| formula | symmetry | case | theory | remark | result | experiment |
|---|---|---|---|---|---|---|
| Cs4 Ga1 I5 | #79 | - | r2SCAN meta-GGA | - | mean electronic relative permittivity 2.987; long-wavelength refractive index (mean over directions) 1.728; birefringence (extraordinary less ordinary index) -0.031 | - |
| Ga1 P1 Ru2 | #123 | - | r2SCAN meta-GGA | - | resistivity from phonons at 300 K (in the basal plane) 6.366 μΩ cm; resistivity from phonons at 300 K (along c) 9.783 μΩ cm; electron-phonon coupling constant λ 0.270; electrons' mean free path at 300 K 19.37 nm | - |
| Br1 I1 In2 S2 | #8 | - | HSE06+D3 | - | volume 31.6 Å³/atom | - |
| Ni3Sn-type MoRh3 | - | - | SevenNet-0 (machine-learned potential) | without LO-TO splitting | top optical phonon 201 cm-1 | - |
| Al1 Rh1 | #67 | - | r2SCAN meta-GGA | - | density of states within about 0.2 eV of the Fermi level 0.495 states/eV per atom | - |
| Ag1 Al1 S4 Sn1 | #82 | - | DFT (PBEsol) | - | volume 23.2 Å³/atom | - |
| Ba2Sb | I4/mmm | -1.5% uniaxial strain along [110], other dimensions held | PET-OMat-S (machine-learned potential) | - | energy relative to the unstrained cell 1.287 meV/atom; uniaxial stress, positive in tension -0.638 GPa | - |
| Al4 Ga2 P3 Sb3 | #115 | - | AM05 | - | mean electron mass 0.13 m_e | - |
| LaRh2Si2N | I4/mmm | - | r2SCAN meta-GGA | - | lowest optical phonon at the zone centre (negative if imaginary) 106.5 cm⁻¹ | - |
| LaYCo | Immm | at 8 GPa | r2SCAN meta-GGA | - | longest distance from Co to its first shell of neighbours 2.782 Å; change in volume -13.48 % | - |
| Ag1 Li1 Na1 Sb1 | #186 | - | WC | - | lowest optical phonon at the zone centre (negative if imaginary) 51.75 cm⁻¹ | - |
| Cd2 Mg2 S3 Se1 | #38 | - | DFT (PBEsol) | - | calculated band gap 1.60 eV | - |
| Mo1 Si6 Ti1 Zr1 | #3 | - | r2SCAN meta-GGA | - | phonon-limited resistivity at 300 K 19.9 μΩ cm | - |
| Bi3 La3 Se1 Te2 Y3 | #8 | under 3 GPa | DFT (PBEsol) | - | lowest optical phonon at the zone centre (negative if imaginary) 46.83 cm⁻¹ | - |
| Cs2 Sn1 Sr1 Te4 | #121 | - | DFT (PBEsol) | - | calculated band gap 1.16 eV | - |
| Cl1 K2 O6 Y1 | #225 | - | r2SCAN meta-GGA | - | static permittivity 22.6 | - |
| Zr4GaC2P | P-6m2 | - | DFT (PBEsol) | - | volume 16.0 Å³/atom | - |
| Nb1 O8 Sc1 Si2 | #82 | - | DFT-LDA | doubtful: it includes the strain energy of another functional's geometry | energy of formation -3.25 eV/atom | - |
| H6 Pd1 Sr1 | #166 | - | r2SCAN meta-GGA | - | volume 10.4 Å³/atom | - |
| Ca4AgZn | P4/mmm | - | r2SCAN meta-GGA | - | volume 30.5 Å³/atom | - |
| Ta2Co | I4/mcm | - | r2SCAN meta-GGA | - | volume 15.3 Å³/atom | volume = 15.49 Å³/atom (diffraction) |
| Pt1 Sc1 Y1 | #129 | - | DFT-LDA | - | volume 21.6 Å³/atom | - |
| S1 Se1 Tl1 Y1 | #187 | ε = -3.6% along [0001], all other strain components zero | N12 | - | calculated smallest direct gap 2.227 eV | - |
| As1 Ba1 H1 Mg1 | #156 | - | DFT (PBEsol) | - | static permittivity 15.6 | - |
| ZrSe | P63/mmc | - | optB88-vdW | - | volume 20.2 Å³/atom | - |
| Ca6 O2 Se3 | #12 | under biaxial strain of +0.5% in the (001) plane | PET-MAD-S 1.6 (machine-learned potential) | - | lowest optical phonon at the zone centre (negative if imaginary) 56.39 cm⁻¹ | - |
| Co1 Ge1 Ir1 Ti1 | #119 | under uniaxial strain of +1% in the [001] direction | r2SCAN meta-GGA | - | energy relative to the unstrained cell 1.040 meV/atom; uniaxial stress, positive in tension 2.489 GPa | - |
| Al1 Ta1 Zn1 | #129 | - | HSE06 hybrid DFT | doubtful: it includes the strain energy of another functional's geometry | energy of formation -0.12 eV/atom | - |
| O8 V2 Zn3 | #2 | - | CHGNet 0.3.0 (machine-learned potential) | without LO-TO splitting | top optical phonon 835 cm-1 | - |
| AlScIrPt | F-43m | on the lattice of MgScIrPt | r²SCAN+rVV10 | - | density of states within about 0.2 eV of the Fermi level 0.568 states/eV per atom; mean Fermi velocity 5.367 10⁵ m/s; Drude plasma energy (mean over directions) 5.834 eV; resistivity times mean free path, ρλ (mean over directions) 9.500 10⁻¹⁶ Ω m² | - |
| Ag2 La1 Mg1 | #166 | - | r2SCAN meta-GGA | without LO-TO splitting | top optical phonon 227 cm-1 | - |
| RbNaZnF6 | P312 | - | PET-MAD-S 1.6 (machine-learned potential) | - | energy of formation -2.14 eV/atom | - |